DFT results

With DFT-PBEsol, we obtain for SnB$_{2}$ZrS$_{3}$O$_{3}$ (P1) a V/N of 17.4 Å³ per atom.
With DFT-HSE06, we obtain for Ti$_{3}$FeRh$_{2}$ (P4/mmm) a V/N of 14.0 Å³ per atom.
With DFT-PBEsol, we obtain for ZnTa2O6 (P42/mnm) (-1.5% uniaxial strain along [001]) a V/N of 11.4 Å³ per atom. When unstrained ZnTa2O6 (Pbcn) is measured, the volume is 11.32 Å³/atom (diffraction).
With DFT-r2SCAN, we obtain for CsLaS$_{2}$O$_{8}$ (P$\bar{3}$m1) a V/N of 20.0 Å³ per atom. Experimentally, CsLaS2O8 (P21/c) has a volume of 15.53 Å³/atom (diffraction).
With DFT-r2SCAN, we obtain for ordered CsCd$_{0.5}$Mg$_{0.5}$IBr$_{2}$ (I4/mmm) a V/N of 35.7 Å³ per atom.
With PET-OMAD-S+D3(BJ) (machine-learned potential), we obtain for SnCd$_{4}$SeTe$_{4}$ (R3m) a V/N of 33.5 Å³ per atom.
Calculations on SrAg$_{2}$GaSi (I4mm) with DFT-HSE06 yield a V/N of 21.3 Å³ per atom.
Calculations on PdAlTe$_{4}$ (C2/m) (-2.4% biaxial strain in the (001) plane) with optB88-vdW yield a V/N of 26.1 Å³ per atom.
With DFT (LDA), we obtain for IrB (P$\bar{6}$m2) a V/N of 10.6 Å³ per atom.
With DFT-HSE06, we obtain for Mg$_{2}$Sc$_{2}$Ni (Fmmm) a V/N of 20.3 Å³ per atom.
With DFT (LDA), we obtain for AgAlGe (F$\bar{4}$3m) a V/N of 18.5 Å³ per atom.
With optPBE-vdW, we obtain for HgPbSe (P3m1) (remark: doubtful: it relaxed to a cell whose proportions differ from the given one's by over 8%) a V/N of 33.3 Å³ per atom.